Formula  Symmetry  System  Method  Remark  Result  experiment
ZrHf5N6  C2/m  -  r2SCAN meta-GGA  -  Drude plasma frequency 7.68 eV; rms Fermi velocity ⟨v_F²⟩^(1/2) 9.46 ×10⁵ m/s; product of electrical resistivity ρ and carrier mean free path λ 8.27 ×10⁻¹⁶ Ω m²; ω_p,min 7.46 eV; ħω_p (max) 7.96 eV; ρ_0λ along the best axis 7.70 ×10⁻¹⁶ Ω m²  -
Ir2RuMn  I4/mmm  Ir-193 Mossbauer data  r2SCAN meta-GGA  -  isomeric shift of iridium referred to Ir metal 0.78 mm/s  -
Y6Sb3TeSe2  C2/m  -  r2SCAN+rVV10  -  width of the hyperbolic region 0.00 eV; average interband dielectric loss factor ε″ over the 800–2500 nm band 3.5  -
TiAgNa2F8  Cmmm  -  HSE06 hybrid DFT  -  computed band-gap energy 3.01 eV  -
AuPt5Ca6  Immm  -  r2SCAN meta-GGA  -  Fermi-level DOS projected onto Ca 3d orbitals (per eV per Ca atom) 0.094; Fermi-level DOS projected onto Pt 5d orbitals (per eV per Pt atom) 0.074; Fermi-level DOS projected onto Au 5d orbitals (per eV per Au atom) 0.019  -
Au3KRb2Sb2  R-3m  -  HSE06 hybrid DFT  -  computed lowest direct bandgap 1.71 eV; computed band gap with SOC 1.46 eV; computed smallest direct gap including spin–orbit coupling (SOC) 1.59 eV  -
Ga4PdY  Cmcm  -  r2SCAN meta-GGA  -  nearest-neighbour Pd–Ga distance 2.45 Å; first-neighbor distance r(Ga–Ga) 2.64 Å; nearest-neighbour Y–Ga distance 2.84 Å  -
Rh3GdC  Pm-3m  -  r2SCAN meta-GGA  -  total magnetic moment per atom 0.00 μB/atom  saturation moment per atom = 1.402 μB (cubic perovskite, powder, in a saturating field, SQUID magnetometry)
ZrCuSi2  P4/nmm  -  r2SCAN meta-GGA  -  11 component of the elastic stiffness tensor in Voigt notation 244 GPa; 12 component of the elastic stiffness tensor in Voigt notation 94.7 GPa; 13 component of the elastic stiffness tensor in Voigt notation 92.9 GPa; 33 component of the elastic stiffness tensor in Voigt notation 193 GPa; 44 component of the elastic stiffness tensor in Voigt notation 117 GPa; 66 component of the elastic stiffness tensor in Voigt notation 114 GPa  -
In3CuPt2Y3  P-62m  -  r2SCAN meta-GGA  -  spectral position of the reflectivity minimum 430 nm; reflectivity at the dip 46 %  -
MnSc6Sb2  P-62m  -  r2SCAN meta-GGA  -  absorption cross section per unit volume of a small sphere in water from 400 to 700 nm 17 μm²/μm³; absorption cross section per unit volume of a small sphere in water from 700 to 1350 nm 5.8 μm²/μm³  -
U3CaK4O12  Im-3m  -  r2SCAN meta-GGA  -  quadrupole asymmetry parameter for uranium 0.00  -
AlInBa2  Imm2  -  r2SCAN meta-GGA  -  imaginary dielectric function ε_2 (interband only) at 0.5 eV 21; imaginary dielectric function ε_2 (interband only) at 0.75 eV 17; imaginary dielectric function ε_2 (interband only) at 1 eV 15; imaginary dielectric function ε_2 (interband only) at 1.25 eV 14; imaginary dielectric function ε_2 (interband only) at 1.5 eV 15; imaginary dielectric function ε_2 (interband only) at 2 eV 15  -
La2AgSi  Amm2  -  r2SCAN meta-GGA  -  44 component of the elastic stiffness tensor in Voigt notation 16.2 GPa; 55 component of the elastic stiffness tensor in Voigt notation 24.1 GPa; 66 component of the elastic stiffness tensor in Voigt notation 35.8 GPa  -
Nb3C  Pmmn  -  r2SCAN meta-GGA  metallic, and in good metals electrons carry most of the heat  B/G ratio 2.26; longitudinal sound velocity v_L 6.44 km/s; transverse elastic wave velocity v_t 3.40 km/s; average acoustic velocity 3.80 km/s; Debye temperature 455 K; κ_ph,min 1.2 W/(m·K)  -
Bi3Pt3NbMg2  Cc  -  r2SCAN meta-GGA  -  Drude plasma frequency 0.42 eV; rms Fermi velocity ⟨v_F²⟩^(1/2) 1.75 ×10⁵ m/s; product of electrical resistivity ρ and carrier mean free path λ 554 ×10⁻¹⁶ Ω m²; ω_p,min 0.34 eV; ħω_p (max) 0.48 eV; ρ_0λ along the best axis 458 ×10⁻¹⁶ Ω m²  -